crystal & symmetry & system & measured & theory & remark & result \\
\hline
IrO2 & P42/mnm & - & density = 11.7 g/cm³ (tetragonal, 298 K), a = 4.49, c = 3.14 Å (rutile) & PBEsol & - & theoretical density 11.70 g/cc; avg. NN distance r$_{NN}$ 1.959 Å; a-axis length 4.485 Å; lattice parameter c 3.165 Å; mean distance between the iridium site and the 6 closest atoms 1.982 Å \\
rock-salt RbBr & - & under 0.5 GPa & RbBr (rock salt, Fm-3m) at ambient pressure: band gap = 7.2 eV (mostly low-temperature values) & LDA & - & theoretical lowest direct bandgap 4.384 eV \\
ordered GeS$_{0.5}$Se$_{0.5}$ & Pmc2$_1$, orthorhombic & - & - & WC & doubtful: it includes the strain energy of another functional's geometry & E − E(Pmn21 ordering) 0.682 meV atom⁻¹ \\
KInSn & F-43m, cubic & - & - & PBE & - & atomic volume 34.5 A^3/atom \\
ordered Ga$_{0.875}$Al$_{0.125}$N & P3m1, trigonal & ε$_{biax}$ = -1% in the (0001) plane & - & HSE06@PBE & - & theoretical lowest direct bandgap 3.445 eV \\
ordered Hf$_{0.25}$Zr$_{0.75}$S$_2$ & P-4m2, tetragonal & - & - & LDA & - & theoretical lowest direct bandgap 0.660 eV \\
AlMoN2 & P-3m1 & - & - & PBEsol & - & electronic density of states near the Fermi level (within about 0.2 eV) 0.278 states/eV per atom; average electron speed at the Fermi level 6.560 10⁵ m/s \\
Zn$_3$As$_2$ & Ia-3, cubic & - & Zn3As2 (Pn-3m): volume = 19.61 Å³/atom (diffraction) & PET-OMat-S (machine-learned potential) & - & atomic volume 21.2 A^3/atom \\
ordered Si$_{0.5}$Ge$_{0.5}$ & Pmm2, orthorhombic & - & - & GW (G0W0@PBE) & - & theoretical lowest direct bandgap 1.101 eV \\
CdVN$_2$ & R-3m, rhombohedral & keeping the MnVN$_2$ lattice & - & r2SCAN & - & net magnetic moment μ 0.25 μ_B/atom \\
MnRuSn$_4$ & I422, tetragonal & - & - & SevenNet-0 (machine-learned potential) & - & formation energy -0.12 eV per atom \\
Mg$_3$MnO$_4$ & Pm-3m, cubic & ε$_{biax}$ = -1% in the (001) plane & - & rigid-ion Morse (force field) & - & strain energy per atom 1.972 meV atom⁻¹; ⟨σ$_∥$⟩ (tension positive) -3.276 GPa \\
SnPbZr$_2$O$_6$ & Pmm2, orthorhombic & - & - & LDA & - & lowest zone-center optical phonon frequency (negative if imaginary) -93.67 cm-1; mean high-frequency relative permittivity 6.417; n$_∞$ (orientational average) 2.533 \\
MgZn2O3 & I-4m2 & - & - & revPBE & - & atomic volume 12.6 A^3/atom \\
NiCu$_9$ & P-6m2, hexagonal & +1% [11-20] uniaxial strain & - & EAM (force field) & - & strain energy per atom 0.459 meV atom⁻¹; axial stress under uniaxial loading (tensile positive) 1.206 GPa \\
Hf3Ti2Ge3 & P63/mcm & - & - & PET-OMat-S (machine-learned potential) & - & lowest zone-center optical phonon frequency (negative if imaginary) 74.27 cm-1 \\
CaMgNH & C2 & - & - & r2SCAN & - & hole conductivity effective mass (directional harmonic mean) 1.178 m₀; E − E(I-4m2 ordering) -92.25 meV atom⁻¹ \\
L12 LaSn3 & Pm-3m & +2.25% uniaxial strain along [001] & - & PET-MAD-S 1.6 (machine-learned potential) & - & lowest zone-center optical phonon frequency (negative if imaginary) 34.11 cm-1 \\
MgZnSe2 & R3m & - & - & MACE-MPA-0+D3(BJ) (machine-learned potential) & - & atomic volume 24.4 A^3/atom \\
PbGe & F-43m & - & - & PET-MAD-S 1.6 (machine-learned potential) & - & atomic volume 32.3 A^3/atom \\
ordered In$_{0.5}$Ga$_{0.5}$N & P3m1, trigonal & - & - & PBEsol & - & theoretical density 6.586 g/cc; avg. NN distance r$_{NN}$ 1.993 Å; a-axis length 3.354 Å; lattice parameter c 5.501 Å; mean distance between the Ga site and its first-shell neighbors 1.923 Å \\
WMoS$_3$Se & P3m1, trigonal & ε$_{biax}$ = +0.8% in the (0001) plane & - & LDA & - & theoretical lowest direct bandgap 1.115 eV \\
Au$_2$CuSn$_3$ & Cmc2$_1$, orthorhombic & ε$_{biax}$ = +1% in the (001) plane & - & PBE & - & theoretical band-gap energy 0.00 eV \\
Li$_2$MnN$_2$ & P-3m1, trigonal & -1.5% [1-100] uniaxial strain & - & r2SCAN & - & largest single-site spin moment (m$_{max}$) 2.650 μB; strain energy per atom 1.956 meV atom⁻¹; axial stress under uniaxial loading (tensile positive) -5.078 GPa \\
CuCrS$_2$ & R3m, rhombohedral & ε$_{biax}$ = -2% in the (0001) plane & CuCrS2 (R3m): band gap = 0.83 eV (nanostructure, UV-vis-NIR absorption) & PBEsol & - & theoretical band-gap energy 0.00 eV \\
Hf$_3$SiO$_8$ & Immm, orthorhombic & - & - & r2SCAN & - & electron effective mass 0.88 m₀ \\
SrIn$_2$ & P6$_3$/mmc, hexagonal & +2% [1-100] uniaxial strain & - & PET-OMAD-S (machine-learned potential) & - & strain energy per atom 1.940 meV atom⁻¹; axial stress under uniaxial loading (tensile positive) 1.094 GPa \\
MnP-type FeAs & - & ε$_{biax}$ = +1.6% in the (001) plane & - & PBEsol & - & net magnetic moment μ 0.00 μ_B/atom \\
HfGeO$_4$ & P-4m2, tetragonal & - & - & RPBE & doubtful & hole conductivity effective mass (directional harmonic mean) 1.654 m₀ \\
TiSi2O6 & C2 & -0.75% biaxial strain in the (001) plane & - & r2SCAN & - & theoretical lowest direct bandgap 4.665 eV \\
FeCoPtPd & Pmmm, orthorhombic & - & - & MACE-MPA-0 (machine-learned potential) & - & bulk elastic modulus 197 GPa \\
YInAlN$_3$ & I4mm, tetragonal & under 2.5 GPa & - & r2SCAN & - & theoretical lowest direct bandgap 1.523 eV \\